crystal & space group & case & theory & remark & effective mass of electrons [mₑ] & lab value \\
\hline
Pb2GeBr6 & R-3m & - & r²SCAN+rVV10 & - & 0.50 & - \\
C8H6N2O2S4 & P-1 & - & HSE06+D3(BJ) & - & 0.98 & - \\
C6H18Cr2N12 & R-3 & P = 1 GPa & HSE06 hybrid DFT & - & 2.69 & - \\
Pb2KRbP2 & P3m1 & - & r²SCAN+SOC & - & 0.28 & - \\
Al4Ge4Te3S & Pm & in the unit cell of Ga4Ge4Te3S & r²SCAN+D3(BJ) & - & 0.24 & - \\
C10H4N2S2 & P-1 & - & r²SCAN+D3(BJ) & doubtful & 2.08 & - \\
AgAl2AsSe2 & I-4m2 & - & DFT (PBEsol) & - & 0.13 & - \\
K2TeBr4I2 & C2/m & - & DFT (PBEsol) & - & 0.51 & - \\
RbBrCl2 & R-3m & - & rSCAN & - & 1.08 & - \\
Pb5GeO8 & P-1 & (001) plane strained biaxially by -2% & LAK & doubtful & 1.24 & - \\
Mg2SrTe3 & P-3m1 & - & r2SCAN meta-GGA & - & 0.29 & - \\
SnO & Pca21 & +3% uniaxial strain along [100] & WC & doubtful & 0.55 & - \\
Bi2O2Se & I4/mmm & - & DFT (PBEsol) & - & 0.16 & electron mass 0.14 m_e (body-centred tetragonal, single crystal, in the basal plane, 10 K, ARPES) \\
AlIrTiCa & F-43m & - & N12 & doubtful & 1.17 & - \\
Bi2AuK2Cs3 & R-3m & +5.4% shear, axes [0001] and [11-20] & DFT (PBEsol) & - & 0.15 & - \\
GaIn2TeSe2 & Cm & - & DFT-LDA & - & 0.08 & - \\